Simulation summary

formula; space group; case; measured; method; remark; result
Hf2 N7 Ti5; P-1, triclinic; -; -; PBEsol; -; D(E) averaged from about 0.4 eV below to about 0.4 eV above E_F 0.380 states/eV per atom
theta-alumina; -; neutral V_O (site 2 of 3), 30-atom cell, Al-rich; -; PBE; -; defect formation enthalpy ΔH_f 1.14 eV
C1 N1 Ti1 V1; R3m, rhombohedral; (11-20) facet, 8.8 Å film; -; PBE; -; electron work function 3.77 eV
Ge6 Nb2 Ta1; C222, orthorhombic; -; -; PBE; -; "volumetric mass density 9.032 g cm⁻³; average nearest-neighbor distance 2.684 Å; a-axis lattice constant 5.001 Å; lattice parameter b 8.661 Å; lattice parameter c 6.812 Å; mean nearest-neighbour (NN) distance of tantalum for a coordination number of 10 2.813 Å"
Au1 Li1 O1; I4/mmm, tetragonal; (100) facet, 9.2 Å film; -; PBE; -; calculated band-gap energy 0.00 eV
C6 Li1; P6/mmm, hexagonal; (10-10) facet, 11.2 Å film; -; PBEsol; -; D(E) averaged from about 0.2 eV below to about 0.2 eV above E_F 0.276 states/eV per atom
AlBCO; P3m1; sheet, 2 layers; -; LDA; -; calculated direct gap E_g,dir 1.282 eV
Co5 Fe7 Ni1 Pt1; Amm2, orthorhombic; -; -; PBE; -; mean nearest-neighbour (NN) distance of platinum for a coordination number of 14 2.752 Å
Pt3 S2 Se4; C2/m, monoclinic; (010) facet, 3.7 Å film; -; PBEsol; -; calculated band-gap energy 0.00 eV
Sc2GaAlN4; Cm; -; -; r2SCAN; -; cell volume per atom 10.2 A^3/atom
Li2 O6 Sb1 Ta1; R3, rhombohedral; Mo_Ta, 1 in 4; -; r2SCAN; -; "a-axis lattice constant 5.121 Å; lattice parameter c 13.67 Å; mean distance between the dopant and its 6 nearest neighbours 1.969 Å; volume change per atom -0.344 %"
GeSiN2O; P21; -; -; PBEsol; -; "a-axis lattice constant 5.390 Å; lattice parameter b 5.000 Å; lattice parameter c 5.403 Å; volumetric mass density 3.696 g cm⁻³; average nearest-neighbor distance 1.707 Å; conventional-cell β 116.8 degrees"
LuGaB4; Cmmm; -; -; LDA; doubtful: it includes the strain energy of another functional's geometry; formation enthalpy -0.31 eV per atom
HfPtGe2; Pmn21; (100) surface, 5.8 Å film; -; PBE; doubtful; D(E) averaged from about 0.2 eV below to about 0.2 eV above E_F 0.324 states/eV per atom
Sb2 Se1 Te2; R3m, rhombohedral; two-dimensional (2D) nanosheet, 1 layer; bulk Sb2 Se1 Te2 (alloy, R-3m): band gap = 0.24 eV (300 K, infrared transmission); LDA; -; calculated direct gap E_g,dir 0.848 eV
ordered HfSe1.25S0.75; -; two-dimensional (2D) nanosheet; -; PBEsol; -; electron affinity χ 5.16 eV
SnSeS; Imma; (110) surface, 10.6 Å film; -; PBEsol; -; ionization potential (IP) 5.82 eV
Al12 Mo1 Nb2 Ta1; Pmmm, orthorhombic; -; -; MACE-MPA-0 (machine-learned potential); -; formation enthalpy -0.39 eV per atom
YSc2AlN4; Pmm2; -; -; PET-OMat-S (machine-learned potential); -; formation enthalpy -1.56 eV per atom
ordered CdS0.25Se0.25Te0.5; Pm, monoclinic; -; -; HSE06; -; "calculated widest gap in the density of states around E_F 1.089 eV; calculated HOMO-LUMO gap 1.089 eV"
ordered Zn0.5Cd0.5Al2O4; F-43m, cubic; -; -; PBE; -; electron effective mass m* 0.32 m_0
Au1 Ge1 Y1; P63mc, hexagonal; (11-20) facet, 6.6 Å film; bulk Au1 Ge1 Y1 (P63mc): band gap = 0 eV (a metal, no gap); PBEsol; -; calculated band-gap energy 0.00 eV
C2 Ga1 V1; R3m, rhombohedral; neutral v_C (next to 1 Ga and 3 V), 28-atom cell; -; PBE; -; "total spin magnetic moment of the cell 1.985 μ_B; highest spin magnetic moment among all atomic sites 0.385 μ_B"
alpha-V2O5; Pmmn; (010) surface, 5.8 Å film; -; PBE+U; doubtful: it includes the strain energy of another functional's geometry; surface energy σ 0.50 J/m^2